First-principles data

## BAs (space group Fm-3m)
PET-MAD-S 1.6 (machine-learned potential) results
energy relative to the zinc blende structure: 1025 meV/atom

## CdPbCs2Cl6 (space group P4/mmm, no. 123)
DFT-PBEsol results
mean electron mass: 0.37 m_e

## Fe2Pt3PdNi2 (space group Pmm2), -2.4% uniaxial strain along [001]
DFT-PBEsol results
density of states within about 0.2 eV of the Fermi level: 0.932 states/eV per atom
spin polarisation near the Fermi level: -52.08 %
largest spin moment on one atom: 3.097 μB
energy relative to the unstrained cell: 4.110 meV/atom
uniaxial stress, positive in tension: -3.939 GPa

## TiZrN2 (space group P3m1, no. 156), under biaxial strain of +0.5% in the (0001) plane
DFT (LDA) results
density of states within about 0.4 eV of the Fermi level: 0.367 states/eV per atom
energy relative to the unstrained cell: 0.760 meV/atom
mean in-plane stress, positive in tension: 2.334 GPa

## RbKCl2 (space group P4/mmm), +1.5% uniaxial strain along [100]
DFT (r2SCAN) results
lowest optical phonon at the zone centre (negative if imaginary): 45.50 cm⁻¹
mean electronic relative permittivity: 2.237
long-wavelength refractive index (mean over directions): 1.496

## cubic perovskite strontium ferrate(IV), spins antiparallel between neighbouring (111) planes
DFT-PBE results
net moment: 0.00 μB/atom
experiment: SrFeO3 (Pm-3m): saturation moment per atom 0.7 μB (in a saturating field, 4 K, pulsed-field magnetization along [111])

## Cr2LaB6 (space group Immm, no. 71), constrained to the ThCr2B6 lattice
DFT-PBEsol results
density of states within about 0.2 eV of the Fermi level: 0.437 states/eV per atom

## MoWO6 (space group P4cc, no. 103), uniaxial [001] strain of -1.5%
DFT-PBEsol results
lattice constant a: 5.225 Å
lattice constant c: 7.814 Å
density: 5.850 g/cm³
mean distance to the nearest neighbour: 1.821 Å
shortest distance from W to its first shell of neighbours: 1.773 Å
longest distance from W to its first shell of neighbours: 1.903 Å

## ZnCd2Se3 (space group I-4m2, no. 119), under biaxial strain of +1% in the (001) plane
PET-OMat-S (machine-learned potential) results
volume: 27.9 Å³/atom

## YSc3InN5 (space group R3m)
DFT-PBE results
elastic Debye temperature: 661.7 K

## Fe2NaO3 (space group P-3m1, no. 164), uniaxial [1-100] strain of -0.75%
DFT-PBE results
remark: not the ground state
volume: 10.7 Å³/atom
experiment: unstrained Fe2NaO3 (P-3m1): volume 10.42 Å³/atom (diffraction)

## Ni2PtPd (space group Pmm2, no. 25)
DFT (r2SCAN) results
net moment: 0.61 μB/atom

## In3BP4 (space group Pm)
PET-OMat-S (machine-learned potential) results
volume: 22.1 Å³/atom

## TiSi3C3Sn (space group P3m1, no. 156)
rVV10 results
density: 4.358 g/cm³
mean distance to the nearest neighbour: 2.044 Å
lattice constant a: 3.122 Å
lattice constant c: 12.95 Å
mean distance from the Ti site to its first shell of neighbours: 2.699 Å

## AlSc3N4 (space group C2/m, no. 12), applied [100]–[010] shear of +4.5%
MACE-MPA-0 (machine-learned potential) results
remark: without LO-TO splitting
top optical phonon: 651 cm-1

## ZnHgS2 (space group P3m1, no. 156)
PBE+D3(BJ) results
lowest optical phonon at the zone centre (negative if imaginary): 35.96 cm⁻¹

## Ge3SiO8 (space group C2/m, no. 12), uniaxial [001] strain of -1%
LAK results
calculated smallest direct gap: 3.421 eV

## In5GaAs6 (space group Cm)
DFT (r2SCAN) results
remark: doubtful: it includes the strain energy of another functional's geometry
energy of formation: -0.39 eV/atom

## NiCo2Nb3Si3 (space group P3m1, no. 156)
PET-OMat-S (machine-learned potential) results
shear modulus (Hill average): 60.16 GPa
Young's modulus (Hill average): 160.8 GPa
elastic constant C11: 256.0 GPa
elastic constant C12: 104.3 GPa
elastic constant C13: 124.7 GPa
elastic constant C33: 259.9 GPa

## SiO2 (space group P6222), -1% biaxial strain in the (11-20) plane
r2SCAN+D4 results
energy relative to the unstrained cell: 2.081 meV/atom
mean in-plane stress, positive in tension: -2.186 GPa

## β-Pd3Mg (space group Pm-3m, no. 221)
AM05 results
calculated band gap: 0.00 eV

## FeNbSe4 (space group Cm)
DFT (LDA) results
density of states at the Fermi level: 0.367 states/eV per atom

## W2GeSi3 (space group Cmmm)
DFT (LDA) results
remark: doubtful: it includes the strain energy of another functional's geometry
energy of formation: -0.30 eV/atom

## Cd6S3Se2Te (space group Cm, no. 8), uniaxial [001] strain of -1.5%
DFT (r2SCAN) results
calculated band gap: 1.03 eV